Simulation summary

GGA-PBEsol run on delta′-niobium mononitride, at p = 2.5 GPa finished: elastic-constant Debye temperature TD = 760.2 K; vs experiment: NbN (hexagonal epsilon-NbN, P63/mmc) at ambient pressure: Debye temperature = 738 K (ceramic, 300 K, from elastic constants, ultrasonic interferometry)
HSE run on tetragonal Pt2CuZn (space group No. 123) finished: elastic-constant Debye temperature TD = 287.0 K
PET-OMAD-S (machine-learned potential) run on orthorhombic AlGa3AsSb3 (space group No. 25) finished: elastic-constant Debye temperature TD = 261.0 K
GGA-PBEsol run on monoclinic CdBiP (space group No. 5) finished: elastic-constant Debye temperature TD = 155.1 K
GGA-PBEsol run on TiRuIrSn (space group I-4m2) finished: elastic-constant Debye temperature TD = 376.8 K
GGA-PBEsol run on rhombohedral Zr2InN (space group No. 160) finished: elastic-constant Debye temperature TD = 430.5 K
GGA-PBEsol run on InAl2PAs2 (space group Immm) finished: elastic-constant Debye temperature TD = 355.5 K
GGA-PBEsol run on orthorhombic TaZr2MoP4 (space group No. 25) finished: elastic-constant Debye temperature TD = 463.3 K
GGA-PBEsol run on triclinic ScPtF6 (space group No. 2) finished: elastic-constant Debye temperature TD = 255.4 K
GGA-PBEsol run on orthorhombic W4GeSi7 (space group No. 25) finished: elastic-constant Debye temperature TD = 596.4 K
GGA-PBEsol run on orthorhombic MgCd2S3 (space group No. 71) finished: elastic-constant Debye temperature TD = 357.5 K
BEEF-vdW run on Sr2PtH4 (space group I4/mmm) finished: elastic-constant Debye temperature TD = 255.7 K
SevenNet-l3i5 (machine-learned potential) run on tetragonal MoCo4Rh2Ga (space group No. 123) finished: elastic-constant Debye temperature TD = 368.6 K
HSE run on Rb2SeI4 (space group I4/mmm) finished: elastic-constant Debye temperature TD = 95.16 K
PET-OMAD-S (machine-learned potential) run on hexagonal Li6SbAs (space group No. 187), 1/1 superlattice finished: elastic-constant Debye temperature TD = 378.8 K
r²SCAN run on Y4PSb3 (space group Cmmm) finished: elastic-constant Debye temperature TD = 304.9 K